Computed values

LDA gives W3Nb2C2N3 (space group Pm, No. 6) (+1% biaxial strain in the (010) plane) a lattice constant a of 5.074 Å, a lattice constant b of 2.807 Å, a lattice constant c of 7.747 Å, a density of 12.79 g/cm³, a mean distance to the nearest neighbour of 2.184 Å and a shortest distance from N to its first shell of neighbours of 2.165 Å.
PBE+D3(BJ) gives SrHI (strontium hydride iodide) (space group P4/nmm, No. 129) a lattice constant a of 4.303 Å, a density of 4.741 g/cm³ and a mean distance to the nearest neighbour of 2.794 Å. In experiments on it, a = 4.323 Å (powder, Guinier X-ray diffraction) and the density is 4.43 g/cm³ (PbClF type, 298 K).
GGA-PBE predicts that CoAl (cobalt aluminide) (space group Pmm2, No. 25) (started as Pmm2) has a lattice constant a of 3.070 Å, a lattice constant b of 4.039 Å, a lattice constant c of 7.897 Å, a density of 5.827 g/cm³, a mean distance to the nearest neighbour of 2.430 Å and a shortest distance from Co to another atom of 2.388 Å. As measured, CoAl (B2, Pm-3m) has a density of 6.14 g/cm³ (from lattice parameters).
GGA-PBE gives Fe2LuSiC (space group Cmcm, No. 63) a lattice constant a of 3.667 Å, a lattice constant b of 10.38 Å and a lattice constant c of 6.675 Å.